LaCo2Ge(11-20) in R-3m, 8.1-Å-thick slab / SevenNet-0 (machine-learned potential) / surface energy σ 1.2 J/m²
Rb3Bi(0001) in P63/mmc, 17.4-Å-thick slab / DFT (r2SCAN) / ionization potential 2.1 eV
SnSiGe2(11-20) in R3m, H-terminated 4.2 Å slab / rev-vdW-DF2 / ionization potential 5.1 eV
NbWMo(010) in Fmm2, 11.2-Å-thick slab / DFT (LDA) / surface energy σ 3.2 J/m²
zinc blende SiC, neutral silicon vacancy (VSi), supercell of 54 atoms, under carbon-rich conditions / PET-OMAD-S+D3(BJ) (machine-learned potential) / formation energy E_f 8.0 eV
CSi3 in P-4m2, neutral antisite silicon on the carbon sublattice (SiC), supercell of 32 atoms, under carbon-rich conditions / DFT (PBE) / formation energy E_f -0.9 eV
SnPbS2 in P4/mmm / DFT (PBEsol) / atomic volume 25 Å³ per atom
Cu2O in Pn-3m, Mn substituting for Cu, 1 in 32 / hybrid DFT (HSE06) / calculated largest gap near E_F 1.264 eV / calculated HOMO-LUMO gap 0.682 eV / total spin magnetic moment of the cell 4 Bohr magnetons / maximum local spin moment 4.210 Bohr magnetons; vs lab value: undoped Cu2O (Pn-3m): band gap 2.1 eV (298 K)
HfTiSi8C10 in Cm / MACE-MPA-0 (machine-learned potential) / atomic volume 11 Å³ per atom
InGa3AlSb5 in Cm, neutral antimony vacancy (VSb) (next to 1 Al and 3 Ga), 30 atoms per supercell / DFT (PBE) / average nearest-neighbor outward relaxation at the defect site -0.336 angstrom / largest displacement of a host atom 0.675 angstrom
orthorhombic LaTaO4 / DFT (PBE) / atomic volume 14 Å³ per atom; vs lab value: volume 13.61 Å³/atom (diffraction)
NbTi(100) in Cmmm, 9.7-Å-thick slab / DFT (PBEsol) / average nearest-neighbor distance 2.724 angstrom / vertical distance between the film's topmost and bottommost nuclei 7.823 angstrom / min. internuclear distance 2.694 angstrom
cubic ReO3, tantalum replacing rhenium (TaRe), x_Ta = 11.1% / DFT (PBEsol) (remark: doubtful: the k-mesh, or the interpolation on it, may be too coarse) / average DOS within approximately ±0.4 eV of the Fermi level 0.227 states/eV per atom
K4OI2(100) in I4/mmm, 13.4-Å-thick slab / MACE-MPA-0 (machine-learned potential) / surface energy σ 0.2 J/m²
Sc2SeTeS, 2D sheet / DFT (PBEsol) / average nearest-neighbor distance 2.622 angstrom / thickness between the outermost atoms 6.738 angstrom / length of lattice vector a 3.853 angstrom / unit cell dimension b 6.690 angstrom / Te–neighbour distance averaged over the 3 closest atoms 2.846 angstrom / S–neighbour distance averaged over the 3 closest atoms 2.631 angstrom
SnGe2SeTe2 in P3m1, Sb substituting for Se, 1 in 4 / DFT (PBE) / length of lattice vector a 4.212 angstrom / length of lattice vector c 11.14 angstrom / average nearest-neighbor distance at the 6-coordinate dopant site 3.017 angstrom / change in cell volume per atom 0.339 %
HfZr2TiO8 in Pm / DFT (PBEsol) / formation energy from the elements -3.3 eV/atom
GeSiO4(100) in P21, 8.8-Å-thick slab / RPBE (remark: doubtful: it includes the strain energy of another functional's geometry) / surface energy σ 1.1 J/m²
RbBS3 in P21/c / DFT (r2SCAN) / directional harmonic mean hole mass ⟨1/m_h*⟩⁻¹ 1.634 m_0
Rh(111), 6.5-Å-thick slab / MEAM (force field) / surface energy σ 2.6 J/m²
YAl3O6 in R3, neutral Y vacancy, 40-atom cell / revTPSS / total spin magnetic moment of the cell 3 Bohr magnetons / maximum local spin moment 0.447 Bohr magnetons
Ba2SnTiO6 in Fm-3m, neutral barium vacancy (VBa), 30 atoms per supercell / DFT (PBE) (remark: doubtful: the moment doesn't fit the electron count, so bands are partly filled on this k-mesh) / total spin magnetic moment of the cell 1.048 Bohr magnetons / maximum local spin moment 0.062 Bohr magnetons
In2GaAsP2 in Cc, (010) surface, 6.2 Å film / DFT (LDA) (remark: doubtful: it includes the strain energy of another functional's geometry) / surface energy σ 0.8 J/m²
Si5Ge3Sn2 in Cm, antimony replacing silicon (SbSi) (site 4 of 5), on 1 of 15 sublattice sites / DFT (PBE) / length of lattice vector a 7.174 angstrom / unit cell dimension b 4.126 angstrom / length of lattice vector c 16.95 angstrom / average nearest-neighbor distance at the 4-coordinate dopant site 2.740 angstrom / change in cell volume per atom 2.299 %
Ir(001), 9.7-Å-thick slab / DFT (PBE) / work function Φ 5.6 eV; vs lab value: work function 5.67 eV (fcc, single crystal, (001) face)
β-NaFeO2-type ZnGeN2(100), 10.9-Å-thick slab / MACE-MPA-0+D3(BJ) (machine-learned potential) / surface energy σ 1.9 J/m²
NbAs2(100) in C2/m, 4.0-Å-thick slab / DFT (LDA) / average nearest-neighbor distance 2.523 angstrom / vertical distance between the film's topmost and bottommost nuclei 3.246 angstrom / min. internuclear distance 2.494 angstrom
Li2AgSn in Fm-3m / DFT (LDA) / length of lattice vector a 6.306 angstrom / crystal density 6.369 g/cm3 / average nearest-neighbor distance 2.731 angstrom / min. internuclear distance 2.731 angstrom; vs lab value: a = 6.565 Å (diffraction)
Na6CdBr8 in Fm-3m / DFT (PBEsol) / ε_s 6
Mg2ZnO3(100) in P21/m, 5.1-Å-thick slab / DFT (LDA) / surface energy σ 2.6 J/m²
Ga4PAs3 in R3m, tin replacing arsenic (SnAs) (site 1 of 3), on 1 of 12 sublattice sites / DFT (PBEsol) / length of lattice vector a 3.972 angstrom / length of lattice vector c 39.25 angstrom / average nearest-neighbor distance at the 4-coordinate dopant site 2.555 angstrom / change in cell volume per atom 1.563 %
Pd2Pt2Te3SeS4, sheet / DFT (PBEsol) (remark: doubtful) / ionization potential 5.0 eV